First-principles data

[PBE] Ga3 Se1 Te2, 2D slab: energy of mixing from GaTe and GaSe as such sheets = 8.609 meV/atom
[PBEsol] W2MoN3 [P3m1], In substituting for Mo (site 2 of 2), 1 in 8 (remark: doubtful: it includes the strain energy of another functional's geometry): substitution energy = 2.8 eV
[PW91] Ga4 Na1 [I4/mmm, #139]: density of states within about 0.4 eV of the Fermi level = 0.237 states/eV per atom
[PET-OMat-S (machine-learned potential)] Nb2AlC MAX phase, B-for-C substitution (B_{C}), substituted fraction x = 1/8: substitution energy = 0.3 eV
[HSE06@PBE] Al3As2Sb [Imm2], (100) surface, 8.3 Å film: calculated smallest direct gap = 1.923 eV
[PBE] In1 N2 Sc1 [C2/m, #12], (0 1 0) slab, d_slab = 4.9 Å: surface energy = 2.1 J/m2
[r2SCAN] Mg2Al5 [I4/mmm]: density of states within about 0.4 eV of the Fermi level = 0.348 states/eV per atom
[r²SCAN+rVV10] La1 N5 Y4 [R-3m, #166], (11-20) slab, d_slab = 7.0 Å: calculated band gap = 1.1 eV
[WC] Bi1 Pd1 Sb1 [P-1, #2]: density of states within about 0.2 eV of the Fermi level = 0.414 states/eV per atom
[Tersoff (force field)] C3 Si1 [R3m, #160]: volume = 9 Å³/atom
[MACE-MPA-0 (machine-learned potential)] hcp Hf [P63/mmc], (10-10) surface, 5.5 Å film: surface energy = 1.8 J/m2
[LDA] Co2 Fe3 Pt1 [P2/m, #10], Ni-for-Co substitution (Ni_{Co}) (14-fold site), doped with 25% nickel: density of states within about 0.4 eV of the Fermi level = 1.027 states/eV per atom, spin polarisation near the Fermi level = -34.81 %, net spin moment of the cell = 21.91 μB, largest spin moment on one atom = 2.714 μB
[PBEsol] Cd2SeTe [Pmn21], (100) surface, 8.9 Å film: calculated band gap = 1.6 eV
[PBE] Ge1 Pd1 Pt1 Si1 [Pmn21, #31], (1 0 0) slab, d_slab = 3.6 Å: surface energy = 0.9 J/m2
[PBE0@PBE] PtO2 (platinum(IV) oxide) [P63mc, #186], 2D slab, 3 monolayers (remark: doubtful): ionization energy = 8.5 eV
[LDA] hexagonal close-packed calcium: volume = 38 Å³/atom; vs measured: Ca (Fm-3m): volume 43.63 Å³/atom (299 K, diffraction)
[r2SCAN] Al2 As1 In1 Sb2 [Cm, #8], (0 1 0) slab, d_slab = 4.4 Å: surface energy = 0.5 J/m2
[PBE] chalcopyrite copper gallium disulfide [I-42d, #122]: lattice constant a = 5.373 Å, lattice constant c = 10.63 Å, density = 4.270 g/cm³, mean distance to the nearest neighbour = 2.316 Å, mean distance from Ga to its 4 nearest neighbours = 2.323 Å; vs measured: a = 5.35 Å (chalcopyrite, 300 K), density 4.29 g/cm³ (chalcopyrite)
[r²SCAN+rVV10] S1 Se1 W1 [P-3m1, #164], 2D slab, 4 monolayers: electron affinity = 3.7 eV
[WC] AuAl [Pnma], (001) surface, 9.4 Å film: density of states within about 0.2 eV of the Fermi level = 0.331 states/eV per atom
[PBE] Br1 I1 In2 [Amm2, #38], Se-for-Br substitution (Se_{Br}), substituted fraction x = 1/6 (remark: doubtful): substitution energy = 1.4 eV
[PBE] SnSi5Ge6 [Pm], neutral Ge interstitial, 24-atom cell, from the pure elements (remark: doubtful): defect formation energy = 3.1 eV
[RPBE] C14 ScMn2 [P63/mmc, #194]: density of states within about 0.4 eV of the Fermi level = 1.125 states/eV per atom
[LDA] B2 Rb2 S5 Se1 [P21, #4]: energy of formation = -0.8 eV/atom